{"formula": "W6Mo", "sg": "I4/mmm", "xc": "r2SCAN+SOC", "theoretical VBM–CBM gap [eV]": 0.0}
{"formula": "La2Ga2Te2SeS", "sg": "Pm", "xc": "hybrid DFT (HSE06)", "theoretical VBM–CBM gap [eV]": 1.9}
{"formula": "gallium(III) selenide", "sg": "C2/m", "measured": "Ga2Se3 (β, Cc): band gap 1.98 eV (300 K, indirect, optical absorption)", "xc": "DFT (r2SCAN)", "theoretical VBM–CBM gap [eV]": 1.6}
{"formula": "LaPtAuAl2", "case": "slab cut parallel to the (100) plane, about 9 Å thick (on the ordered crystal's own axes), with Cd for the outermost Al", "xc": "hybrid DFT (HSE06)", "theoretical VBM–CBM gap [eV]": 0.0}
{"formula": "Cd4ZnO5", "sg": "R3m", "case": "(11-20) face, 5.2 Å film", "measured": "Cd0.8Zn0.2O (alloy, Fm-3m): optical gap 2.52 eV (film, Optical gap)", "xc": "hybrid DFT (HSE06)", "theoretical VBM–CBM gap [eV]": 2.1}
{"formula": "HfTiNi2", "sg": "P21/m", "case": "(100) surface, 9.5 Å film", "xc": "hybrid DFT (HSE06)", "theoretical VBM–CBM gap [eV]": 0.0}
{"formula": "Na2ThF6", "sg": "P-31m", "case": "(11-20) face, 8.4 Å film", "xc": "hybrid DFT (HSE06)", "theoretical VBM–CBM gap [eV]": 7.3}
{"formula": "NbPd2", "sg": "Immm", "case": "(010) face, 9.8 Å film", "xc": "hybrid DFT (HSE06)", "theoretical VBM–CBM gap [eV]": 0.0}
{"formula": "Pb3SnS3Se", "sg": "R3m", "case": "(11-20) face, 6.3 Å film", "xc": "HISS+SOC", "remark": "doubtful: the cell's symmetry or starting geometry may have kept it from a lower structure", "theoretical VBM–CBM gap [eV]": 0.9}
{"formula": "PtTe5", "sg": "P2/m", "xc": "HISS", "theoretical VBM–CBM gap [eV]": 0.0}
{"formula": "RhPt2Sn4", "sg": "C2/m", "xc": "HISS", "theoretical VBM–CBM gap [eV]": 0.0}
{"formula": "1T-hafnium diselenide", "sg": "P-3m1", "measured": "band gap 1.1 eV", "xc": "HSE06+D3(BJ)", "theoretical VBM–CBM gap [eV]": 1.2}